Simulation summary

* rhombohedral NaGdSe2 [#166], -0.8% (0001) biaxial strain: DFT (PBEsol) maximum spin magnetic moment on a single atom 6.937 Bohr magnetons, ΔE vs. the undeformed cell 0.950 meV atom⁻¹, average in-plane stress (tensile positive) -0.755 GPa
* orthorhombic Sr2CuPdCl8 [#69]: DFT (LDA) (remark: not the ground state) maximum spin magnetic moment on a single atom 0.000 Bohr magnetons
* Gd3GaO6 [R3]: r2SCANh maximum spin magnetic moment on a single atom 6.944 Bohr magnetons, energy relative to the composition-weighted average of Ga2O3 and Gd2O3 in their R-3c forms 67.96 meV atom⁻¹
* tetragonal K2MnCl4Br2 [#139], ε_biax = +2.4% in the (001) plane, all other strains zero: r2SCAN+SOC maximum spin magnetic moment on a single atom 3.142 Bohr magnetons, maximum on-site orbital magnetic moment (absolute value) 0.004 Bohr magnetons
* rhombohedral CaReF6 [#148], -1% (11-20) biaxial strain: HSEsol maximum spin magnetic moment on a single atom 1.777 Bohr magnetons
* defect chalcopyrite MnGa2Se4, -1.2% (001) biaxial strain: v2-sregTM maximum spin magnetic moment on a single atom 4.302 Bohr magnetons [experiment: unstrained MnGa2Se4 (I-4): ordered moment = 4.8 μB (for Mn, neutron powder diffraction at 4.2 and 3 K)]
* half-Heusler ErPdBi: hybrid DFT (HSE06) maximum spin magnetic moment on a single atom 3.022 Bohr magnetons
* rhombohedral Na2InRhCl6 [#146], in the Na2LiRhCl6 lattice: r2SCAN+D3(BJ) maximum spin magnetic moment on a single atom 1.650 Bohr magnetons